DFT results

Os2PuGe2 (I4/mmm, tetragonal) | PBEsol | lattice constant a 4.146 Å | lattice constant c 10.12 Å | density 14.69 g/cm³ | mean distance to the nearest neighbour 2.590 Å
InAg2AsS4 (C2, monoclinic) | r2SCAN | lattice constant a 8.327 Å | lattice constant b 11.32 Å | lattice constant c 5.889 Å | density 4.514 g/cm³ | mean distance to the nearest neighbour 2.500 Å
Hf4AlC3 (P63/mmc), +1% biaxial strain in the (11-20) plane | r2SCAN | lattice constant a 3.303 Å | lattice constant c 25.14 Å | density 10.94 g/cm³ | mean distance to the nearest neighbour 2.354 Å | shortest distance from C to its first shell of neighbours 2.225 Å | longest distance from C to its first shell of neighbours 2.401 Å
IrZr2 (I4/mcm, tetragonal) | r2SCAN | lattice constant a 6.504 Å | lattice constant c 5.786 Å | density 10.17 g/cm³ | mean distance to the nearest neighbour 2.805 Å; vs experiment: a = 6.51 Å (polycrystal, powder X-ray diffraction)
Al3BAs4 (Cm) | r2SCAN (remark: doubtful: two programs disagree under PBEsol) | lattice constant a 12.82 Å
Ga2Zn4Y (Cmmm, orthorhombic), at 5 GPa | r2SCAN | lattice constant a 3.991 Å | lattice constant b 14.22 Å | lattice constant c 3.955 Å | density 7.247 g/cm³ | mean distance to the nearest neighbour 2.537 Å | mean distance from the Y site to its 16 nearest neighbours 3.195 Å
AlGa2InP2N2 (P2, monoclinic) | r2SCAN | lattice constant a 5.092 Å | lattice constant b 5.043 Å | lattice constant c 5.105 Å | density 4.703 g/cm³ | mean distance to the nearest neighbour 2.104 Å | β of the conventional cell 91.36 °
Ru3CoW (Cm, monoclinic), under uniaxial strain of +1% in the [001] direction | r2SCAN | lattice constant a 8.465 Å | lattice constant b 3.745 Å | lattice constant c 6.019 Å | density 13.47 g/cm³ | mean distance to the nearest neighbour 2.602 Å | shortest distance from W to its first shell of neighbours 2.594 Å
Mn4WHf (F-43m, cubic) | r2SCAN | lattice constant a 6.763 Å | density 12.50 g/cm³ | mean distance to the nearest neighbour 2.518 Å | shortest distance from Hf to its first shell of neighbours 2.802 Å | longest distance from Hf to its first shell of neighbours 2.929 Å
monoclinic Cu2SiS3 (Cc, monoclinic), ε_biax = +1.5% in the (001) plane | HSE06 | lattice constant a 6.446 Å | lattice constant b 11.40 Å | lattice constant c 6.257 Å | density 3.822 g/cm³ | mean distance to the nearest neighbour 2.190 Å | shortest distance from Cu to its first shell of neighbours 2.301 Å; vs experiment: Cu2SiS3 (low-temperature form, Cc): a = 5.29, c = 10.156 Å (298 K, on the paper's own axes); unstrained Cu2SiS3 (low-temperature, Cc): density = 3.63 g/cm³
OsMnSi2 (P21, monoclinic), at 12 GPa | PBEsol | lattice constant a 4.534 Å | lattice constant b 4.568 Å | lattice constant c 4.530 Å | density 10.66 g/cm³ | mean distance to the nearest neighbour 2.296 Å | shortest distance from Os to its first shell of neighbours 2.351 Å
orthorhombic FeSi2, ε_biax = +3% in the (100) plane | HSE06 | lattice constant a 9.648 Å | lattice constant b 7.880 Å | lattice constant c 7.959 Å | density 4.918 g/cm³ | mean distance to the nearest neighbour 2.341 Å | shortest distance from Si to its first shell of neighbours 2.339 Å; vs experiment: FeSi2 (Cmce): a = 9.879, b = 7.801, c = 7.837 Å (polycrystal, 295 K, powder X-ray diffraction, on the paper's own axes); unstrained FeSi2 (Cmce): density = 4.75 g/cm³ (pycnometry)
C10H5ClO3 (P-1, triclinic), at 6 GPa | r2SCAN+D3(BJ) | lattice constant a 3.432 Å | lattice constant b 5.444 Å | lattice constant c 17.79 Å | density 2.109 g/cm³ | mean distance to the nearest neighbour 1.212 Å | shortest distance from Cl to its first shell of neighbours 1.723 Å
NbAu6Ni (P4/mmm) | r2SCAN (remark: doubtful: two programs disagree under PBEsol) | lattice constant a 4.090 Å | lattice constant c 8.029 Å
Rb2GeBr2I2 (I4/mmm, tetragonal), ε_biax = +2% in the (001) plane | HSE06 | lattice constant a 5.647 Å | lattice constant c 18.31 Å | density 3.740 g/cm³ | mean distance to the nearest neighbour 3.129 Å | shortest distance from Ge to its first shell of neighbours 2.823 Å | longest distance from Ge to its first shell of neighbours 2.991 Å
CBr2Se4 (Pna21, orthorhombic) | HSE06+D3 | lattice constant a 21.27 Å | lattice constant b 4.429 Å | lattice constant c 8.565 Å | density 4.014 g/cm³ | mean distance to the nearest neighbour 2.114 Å | shortest distance from C to its first shell of neighbours 1.828 Å; vs experiment: a = 21.169, b = 4.176, c = 8.496 Å (diffraction, on the paper's own axes)